Computed values

## BaAl2O(BO3)2 [R32], start: HSE06
G0W0@HSE06 results
smallest direct quasiparticle gap from G0W0 on top of HSE06: 8.50 eV
minimum direct gap minus fundamental gap (G0W0 on HSE06): 0.02 eV
observed: optical gap = 6.19 eV

## orthorhombic Zr₃O₃N₂ [Cmcm, orthorhombic], start: HSE06
G0W0@HSE06 results
smallest direct quasiparticle gap from G0W0 on top of HSE06: 4.92 eV
minimum direct gap minus fundamental gap (G0W0 on HSE06): 0.19 eV

## beta-SnS [Cmcm], start: HSE06
G0W0@HSE06 results
smallest direct quasiparticle gap from G0W0 on top of HSE06: 1.02 eV
minimum direct gap minus fundamental gap (G0W0 on HSE06): 0.50 eV
observed: SnS (orthorhombic layered Pmcn, Pnma): smallest direct gap = 1.29 eV (300 K, polarised photoluminescence)

## tetragonal AgIn₃Sb₂Te₂ [P4̄m2, tetragonal], start: HSE06
G0W0@HSE06 results
smallest direct quasiparticle gap from G0W0 on top of HSE06: 0.52 eV
minimum direct gap minus fundamental gap (G0W0 on HSE06): 0.00 eV